Ga2S3(110) slab in Imm2, no. 44, 13.7 Å film
functional: DFT-r2SCAN
EA: 3.90 eV

AgSeTl(010) slab in Pnma, no. 62, 4.7 Å film
functional: HSE06@PBE
EA: 2.82 eV

stishovite (SiO2) in P42/mnm, (110) surface, 11.9 Å film
functional: PBE+D3
EA: 3.85 eV
expt.: SiO2 (amorphous): electron affinity = 0.9 eV (298 K)

AlCu2InO4(11-20) slab in P-3m1, no. 164, 6.1 Å film
functional: DFT-PBEsol
EA: 4.18 eV

Cd2MgS3(100) slab in Pmn21, no. 31, 8.2 Å film
functional: WC
EA: 3.89 eV

InP(110) slab, 12.6 Å film
functional: PBE0@PBE
EA: 3.71 eV
expt.: electron affinity = 4.4 eV ((110) face, derived from the photoelectric threshold)

Hf4S10Zr in C2/m, no. 12, two-dimensional structure, 1 layer
functional: r2SCAN+rVV10
EA: 5.20 eV

wolframite-type MgWO4 in P2/c, (001) surface, 5.0 Å film
functional: DFT-PBE
EA: 3.37 eV

CdMg4S5(100) slab in I-4m2, no. 119, 6.0 Å film
functional: r2SCAN+rVV10
EA: 3.15 eV

wurtzite AlSb(10-10) slab, 11.3 Å film
functional: SCAN
EA: 3.84 eV
expt.: AlSb (zincblende, F-43m): electron affinity = 3.65 eV

marcasite-type RuSb2(010) slab, 6.7 Å film
functional: HSEsol
remark: doubtful: the step to a band edge, which was taken from another method's bands, may not hold here
EA: 4.95 eV

ZrO2, (100) film, about 10 Å thick, with S for the outermost O
functional: TPSS
EA: 5.13 eV